* Co₅RuTaTi (Pmm2), +1% biaxial strain parallel to (100): r²SCAN longest distance from Ti to its first shell of neighbours 2.601 Å, strain normal to the (100) plane -1.016 %
* Bi₂STe₂, two-dimensional crystal, under an in-plane biaxial strain of +1%: GGA-PBEsol ionization potential 5.46 eV
* HfNTi (Cmmm), [010] axis strained uniaxially by -1.2%: GGA-PBEsol lattice constant a 6.977 Å, lattice constant b 7.382 Å, lattice constant c 3.128 Å, density 9.909 g/cm³, mean distance to the nearest neighbour 2.115 Å, shortest distance from Ti to its first shell of neighbours 2.093 Å
* LaNaNbO₆Sc (C2/m), [100] axis strained uniaxially by +1%: PET-OMAD-S+D3(BJ) (machine-learned potential) volume 12.5 Å³ per atom
* O₆Pb₂RuTi (I4/m), [001] axis strained uniaxially by -1.6%: SevenNet-0 (machine-learned potential) energy relative to the unstrained cell 1.652 meV/atom, uniaxial stress, positive in tension -2.689 GPa
* AsCeNi (P6₃/mmc): HSE03 calculated band gap 0.00 eV
* hcp Sc (P6₃/mmc): revPBE density of states within about 0.2 eV of the Fermi level 2.071 states/eV per atom, mean Fermi velocity 2.222 10⁵ m/s
* AuCu₂In₂ (P3m1), +2% biaxial strain parallel to (10-10): GGA-PBEsol volume 17.8 Å³ per atom
* GdCl3 (P63/m): revPBE largest spin moment on one atom 7.049 μB
* CaGa₄Ti (P6/mmm): PET-OMat-S (machine-learned potential) shear modulus (Hill average) 31.08 GPa, Young's modulus (Hill average) 79.56 GPa, elastic constant C11 103.6 GPa, elastic constant C12 64.23 GPa, elastic constant C13 36.08 GPa, elastic constant C33 78.11 GPa
* CoMnS₂Te₂ (Pm), +3.6% biaxial strain parallel to (001): AM05 net magnetic moment 0.34 μB per atom
* rutile (O₂Ti), +1% biaxial strain parallel to (001): Buckingham (force field) volume 10.3 Å³ per atom [expt.: unstrained O2Ti (P42/mnm): volume = 10.41 Å³/atom (diffraction)]